Computed values

RbLiGeF6 (P312, trigonal)
functional: r²SCAN
r2SCAN gap without the coupling: 7.28 eV

Pd3P2Se6S2 (P-3m1)
functional: r²SCAN
r2SCAN gap without the coupling: 1.45 eV

C8H8Cu2N8 (P21/c)
functional: r²SCAN
r2SCAN gap without the coupling: 2.79 eV

Mg2UO2(PO4)2 (C2/m)
functional: r²SCAN
r2SCAN gap without the coupling: 2.17 eV

BaYCuTe3 (P21/m, monoclinic)
functional: r²SCAN
r2SCAN gap without the coupling: 0.58 eV

ordered Na1.5Li0.5SnO3 (C2/m, monoclinic)
functional: r²SCAN
r2SCAN gap without the coupling: 3.52 eV

NaInHfF6 (P-31c)
functional: r²SCAN
r2SCAN gap without the coupling: 4.59 eV

hexagonal perovskite Ba3MgSb2O9
functional: r²SCAN
r2SCAN gap without the coupling: 3.80 eV

BaZrN2 (P4/nmm, tetragonal)
functional: r²SCAN
r2SCAN gap without the coupling: 1.47 eV
experiment: band gap 1.97 eV (polycrystal, optical absorption edge)

K6(SeO5)(SeO4) (P41212, tetragonal)
functional: r²SCAN
r2SCAN gap without the coupling: 2.53 eV

CsYSnTe3 (P21/m, monoclinic)
functional: r²SCAN
r2SCAN gap without the coupling: 1.15 eV

C7H8OS2 (Pca21, orthorhombic)
functional: r²SCAN
r2SCAN gap without the coupling: 2.83 eV

pyrophosphoryl fluoride (P2O3F4) (Pcca, orthorhombic)
functional: r²SCAN
r2SCAN gap without the coupling: 6.61 eV

Ac2ReO5 (I4/m)
functional: r²SCAN
r2SCAN gap without the coupling: 1.34 eV

PtHBr (Ama2, orthorhombic)
functional: r²SCAN
r2SCAN gap without the coupling: 1.83 eV

La2N2Se (C2/c, monoclinic)
functional: r²SCAN
r2SCAN gap without the coupling: 0.86 eV

YPSe2S2 (P-1)
functional: r²SCAN
r2SCAN gap without the coupling: 2.02 eV

LiGaPo2 (I-42d)
functional: r²SCAN
r2SCAN gap without the coupling: 1.15 eV

hexagonal lithium cadmium borate
functional: r²SCAN
r2SCAN gap without the coupling: 2.74 eV

Zn2AlSb(OH)12 (P-3)
functional: r²SCAN
r2SCAN gap without the coupling: 3.46 eV

BiGa2SbO8 (Cmmm, orthorhombic)
functional: r²SCAN
r2SCAN gap without the coupling: 0.58 eV

CaB2C6 (Fmm2, orthorhombic)
functional: r²SCAN
r2SCAN gap without the coupling: 0.74 eV

Cs3RbAg2P2 (Pm)
functional: r²SCAN
r2SCAN gap without the coupling: 1.19 eV

BaLaO2I (P21/m, monoclinic)
functional: r²SCAN
r2SCAN gap without the coupling: 4.14 eV